Simulation summary

Q: What does PET-OMat-S (machine-learned potential) give for RbKBa₂P₂ (P-4m2) (1:1 superlattice)?
A: The volume is 38.9 Å³/atom.

Q: What does PET-OMat-S (machine-learned potential) give for Rh₂Cu₃Ni₃ (Pmmm) (1:1 superlattice)?
A: The volume is 12.1 Å³/atom.

Task: estimate the PET-OMat-S (machine-learned potential) result for Sr₂CoGe (R3m).
Answer: volume 31.6 Å³/atom

Q: What does HSE06 hybrid DFT give for CoPdPt6Ge4 (Pm)?
A: The volume is 15.0 Å³/atom.

Q: What does r2SCAN meta-GGA give for Rb2Al2BiAsH2 (Pm) (3 + 3 superlattice)?
A: The volume is 26.0 Å³/atom.

Task: estimate the MACE-MPA-0 (machine-learned potential) result for TiIrRh (P2/m) (1:1 superlattice).
Answer: volume 14.6 Å³/atom

Q: What does EAM (force field) give for FeCoPt₂Ni₂ (P-6m2) (1:1 superlattice)?
A: The volume is 11.8 Å³/atom.

Task: estimate the HSE06 hybrid DFT result for Fr2ZnCdAs2 (P-6m2) (2 + 2 superlattice).
Answer: volume 34.6 Å³/atom

Q: What does r2SCAN meta-GGA give for HfTiIr2 (Pmma) (2 + 2 superlattice)?
A: The volume is 16.1 Å³/atom.

Q: What does PET-MAD-S 1.6 (machine-learned potential) give for Ti₂Cu₃Ag₃ (Pmm2) (1:1 superlattice)?
A: The volume is 14.9 Å³/atom.

Task: estimate the r2SCAN+D3(BJ) result for ordered Hf₀.₅Ti₀.₅S₂ (P-3m1) (1:1 superlattice).
Answer: volume 20.8 Å³/atom

As measured, CuAlSe2 (I-42d) has a volume of 21.54 Å³/atom (diffraction).
Q: What does r2SCAN+D3(BJ) give for chalcopyrite CuAlSe₂?
A: The volume is 21.3 Å³/atom.

Task: estimate the r2SCAN meta-GGA result for ZnPd₃Cu₂ (P-3m1).
Answer: volume 13.5 Å³/atom

Task: estimate the GGA-PBEsol result for Y₂TaNbO₈ (I-4) (1:1 superlattice).
Answer: volume 12.1 Å³/atom

Task: estimate the HSE06 hybrid DFT result for Ta₆WIr₅ (Cmmm).
Answer: volume 16.1 Å³/atom

Q: What does GGA-PBEsol give for FePtCo₂Mn₈ (Pm) (remark: doubtful)?
A: The volume is 11.0 Å³/atom.

Q: What does PET-OMAD-S (machine-learned potential) give for In₂AlPBi₂ (I-4m2)?
A: The volume is 31.3 Å³/atom.

Task: estimate the HSE06 hybrid DFT result for Sr2CeZrN4 (P2/m) (1 + 1 superlattice).
Answer: volume 15.6 Å³/atom

Q: What does GGA-PBEsol give for CuCo₂Sn (P4/mmm)?
A: The volume is 12.6 Å³/atom.

Q: What does PET-OMat-S (machine-learned potential) give for Cs2MoI3Br3 (P3m1) (1 + 1 superlattice)?
A: The volume is 43.1 Å³/atom.

Task: estimate the PET-OMat-S (machine-learned potential) result for Y4AlGaSn4 (Pmmm) (1 + 1 superlattice).
Answer: volume 25.7 Å³/atom

Task: estimate the PET-OMat-S (machine-learned potential) result for NbMoC₂ (P6₃/mmc).
Answer: volume 11.1 Å³/atom

Task: estimate the r2SCAN meta-GGA result for Rb2Pb2AsBi (P3m1).
Answer: volume 39.2 Å³/atom

Task: estimate the GGA-PBEsol result for Zn₄S₂TeSe (P222₁) (2:2 superlattice).
Answer: volume 21.9 Å³/atom

Q: What does MACE-MPA-0 (machine-learned potential) give for ordered YSi₁.₅Ge₁.₅ (C2/m) (2:2 superlattice)?
A: The volume is 20.1 Å³/atom.

Q: What does PET-OMat-S+D3(BJ) (machine-learned potential) give for TlAlPSb (Pmm2)?
A: The volume is 28.1 Å³/atom.

Q: What does PET-OMat-S (machine-learned potential) give for V₁₀PtRh (Pmma) (2:2 superlattice)?
A: The volume is 13.5 Å³/atom.

Task: estimate the PET-OMat-S (machine-learned potential) result for Sr₂MnZnO₂SeS (P3m1) (1:1 superlattice).
Answer: volume 21.1 Å³/atom

As measured, GeP (C2/m) has a volume of 20.75 Å³/atom (90 K, diffraction).
Q: What does r2SCAN+rVV10 give for tetragonal GeP (I4mm)?
A: The volume is 17.8 Å³/atom.

Q: What does HSE06+D3 give for PNBrCl (Cm) (1 + 1 superlattice)?
A: The volume is 26.8 Å³/atom.

Task: estimate the GGA-PBEsol result for YbPtPb₂ (P4/mmm).
Answer: volume 22.5 Å³/atom

Task: estimate the r2SCAN meta-GGA result for Au₄In₄BiSb (P-3m1) (1:1 superlattice).
Answer: volume 24.6 Å³/atom